{"formula": "alpha-Sn", "sg": "Fd-3m", "xc": "PBEsol", "mean atomic volume [Å³/atom]": 35.0, "lab value": "volume 34.19 Å³/atom (diffraction)"}
{"formula": "tetragonal FeMn2Ni", "sg": "P4/mmm, no. 123", "case": "-2.25% uniaxial strain parallel to [110]", "xc": "MEAM (force field)", "mean atomic volume [Å³/atom]": 11.8}
{"formula": "rhombohedral Na2O11Sb4", "sg": "R-3c, no. 167", "case": "(10-10) biaxial strain, ε = +2%", "xc": "PET-OMat-S+D3(BJ) (machine-learned potential)", "mean atomic volume [Å³/atom]": 12.3}
{"formula": "TiSi", "sg": "Cmmm", "case": "+3% biaxial strain in the (100) plane", "xc": "PET-OMat-S (machine-learned potential)", "mean atomic volume [Å³/atom]": 15.1}
{"formula": "tetragonal GaNaTe2", "sg": "I4/mcm, no. 140", "xc": "r2SCAN", "mean atomic volume [Å³/atom]": 28.9}
{"formula": "trigonal O2Sn", "sg": "P3_121, no. 152", "xc": "PBE", "mean atomic volume [Å³/atom]": 18.3, "lab value": "O2Sn (P42/mnm): volume 11.91 Å³/atom (diffraction)"}
{"formula": "cubic BrIn", "sg": "Pm-3m, no. 221", "xc": "TPSS", "mean atomic volume [Å³/atom]": 30.5, "lab value": "BrIn (Cmcm): volume 32.67 Å³/atom (diffraction)"}
{"formula": "tetragonal FPSnZn", "sg": "P4/mmm, no. 123", "xc": "r2SCAN", "mean atomic volume [Å³/atom]": 18.8}
{"formula": "rhombohedral LiO3Sb", "sg": "R-3, no. 148", "xc": "MACE-MPA-0 (machine-learned potential)", "mean atomic volume [Å³/atom]": 11.8, "lab value": "LiO3Sb (Pnna): volume 10.78 Å³/atom (diffraction)"}
{"formula": "monoclinic AsGa3InP3", "sg": "Cm, no. 8", "xc": "PBEsol", "mean atomic volume [Å³/atom]": 22.0}
{"formula": "rhombohedral NSiWZr", "sg": "R3m, no. 160", "case": "at 15 gigapascals", "xc": "LDA", "mean atomic volume [Å³/atom]": 12.9}
{"formula": "orthorhombic O4TaTi", "sg": "Cmmm, no. 65", "xc": "CHGNet 0.3.0 (machine-learned potential)", "mean atomic volume [Å³/atom]": 11.5}
{"formula": "hcp Mg", "xc": "vdW-DF2", "mean atomic volume [Å³/atom]": 22.8, "lab value": "volume 23.24 Å³/atom (diffraction)"}
{"formula": "In4Al3GaO12", "sg": "R3", "xc": "PBE", "mean atomic volume [Å³/atom]": 10.8}
{"formula": "trigonal Hg4SSe2Te", "sg": "P3m1, no. 156", "xc": "Stillinger-Weber (force field)", "mean atomic volume [Å³/atom]": 28.6}
{"formula": "rhombohedral KLiO6Ta2", "sg": "R32, no. 155", "case": "at 2 gigapascals", "xc": "PBEsol", "mean atomic volume [Å³/atom]": 11.8}